O1 Sn6 in P3̄1m, pressurized to 4 GPa / DFT (PBE) / density of states N(E) averaged over approximately E_F ± 0.2 eV 0.542 states/eV per atom
InGa2N3 in P63mc, +1% uniaxial strain along [11-20] / GFN1-xTB (tight binding) / total energy per atom referenced to zero strain 0.510 meV/atom / applied uniaxial stress (σ > 0 for tension) 1.144 GPa
InGaP2 in P3m1, +5.4% shear strain between [1-100] and [11-20] / RPBE / total energy per atom referenced to zero strain 8.159 meV/atom / stress in shear 1.978 GPa
GeInSbTe4, sheet / SevenNet-0 (machine-learned potential) / formation enthalpy -0.21 eV atom⁻¹
La5 Pb3 in P6₃/mcm / AM05 (remark: doubtful: it includes the strain energy of another functional's geometry) / formation enthalpy -0.55 eV atom⁻¹ [measured: formation enthalpy = -575.7 kJ/mol, or -0.7458 eV/atom (direct isoperibol calorimetry)]
K3 O8 Ta1 in I4̄2m, +0.75% equibiaxial strain in (001) / r2SCAN+D3(BJ)-ATM / mean atomic volume 14.9 Å3/atom
O1 Rb1 in P6₃/mmc / DFT-LDA / mean atomic volume 18.7 Å3/atom
In2GaAlO6 in R3, at 10 GPa / r2SCAN meta-GGA / calculated band gap 3.15 eV
Hg2 S4 Se1 Zn3 in Imm2, [100], [010] shear strain component = +3% / DFT (PBE) / effective mass of electrons 0.06 m_e
Ge1 Sn1 Te2, isolated sheet / DFT (PBEsol) / a-axis lattice constant 4.319 Å / cell parameter along the b axis 4.410 Å / nearest-neighbor distance averaged over all atoms 2.790 Å / thickness excluding van der Waals radii 3.049 Å / shortest center-to-vertex distance in the Te coordination polyhedron 2.720 Å / maximum distance from Te to its first-shell neighbors 3.171 Å
In2Ga2AlN5 in R3m, +1% uniaxial strain along [11-20] / DFT-LDA (remark: doubtful) / hole effective mass (harmonic mean over directions) 0.647 m_e
Al4P3As in R3m, -1% uniaxial strain along [11-20] / DFT (PBEsol) (remark: doubtful) / effective mass of electrons 0.32 m_e
Ta3Nb3C2N4 in Cm, at 5 GPa / r2SCAN meta-GGA / density of states N(E) averaged over approximately E_F ± 0.4 eV 0.323 states/eV per atom
Mo1 S1 Se1 in P3m1, -0.75% equibiaxial strain in (0001) / PBE+D3(BJ) / calculated minimum direct band gap 0.986 eV
Al3 Ga3 In2 N8 in Pm / DFT (PBEsol) / mean atomic volume 12.0 Å3/atom
hcp Ta in P6₃/mmc / r2SCAN meta-GGA / mean atomic volume 18.5 Å3/atom [measured: Ta (P-421m): volume = 18.41 Å³/atom (diffraction)]
Cl3 P1 in P6₃ / SevenNet-l3i5+D3(BJ) (machine-learned potential) / polycrystalline shear modulus in the Voigt-Reuss-Hill approximation 2.57 GPa / aggregate Young's modulus Y (VRH) 6.76 GPa / C11 11.27 GPa / C12 4.68 GPa / C13 5.01 GPa / C33 6.13 GPa
Cr1 Mn1 O4 in P2₁/m, uniaxial strain ε = -0.8% along [001] / MACE-MPA-0 (machine-learned potential) / total energy per atom referenced to zero strain 0.311 meV/atom / applied uniaxial stress (σ > 0 for tension) -1.168 GPa
Cd1 Te1, uniaxial strain ε = +0.5% along [111] / r2SCAN+SOC / calculated minimum direct band gap 0.885 eV [measured: unstrained Cd1 Te1 (zincblende, F-43m): band gap = 1.49 eV (298 K, direct)]
As2 Nb1 Ta1 in Pm / r2SCAN meta-GGA / mean atomic volume 20.0 Å3/atom
Ni1 Si1 Tb1 in Pnma / DFT (PBE) / a-axis lattice constant 6.906 Å / cell parameter along the b axis 4.178 Å / c lattice constant 7.135 Å
Ir2 Ru1 Si8 V1 in P2/m, pressurized to 2.5 GPa / optB88-vdW / density of states N(E) averaged over approximately E_F ± 0.4 eV 0.519 states/eV per atom
Bi2 O8 W1 Zr1 in C2, -2.4% equibiaxial strain in (010) / MACE-MPA-0 (machine-learned potential) / mean atomic volume 13.7 Å3/atom
Ag7 Cu1 Ni4 Sn4 in Pm, +1% equibiaxial strain in (010) / DFT (PBE) / a-axis lattice constant 5.868 Å / cell parameter along the b axis 4.401 Å / c lattice constant 10.72 Å / ρ 9.291 g/cm³ / nearest-neighbor distance averaged over all atoms 2.695 Å / shortest center-to-vertex distance in the Ag coordination polyhedron 2.703 Å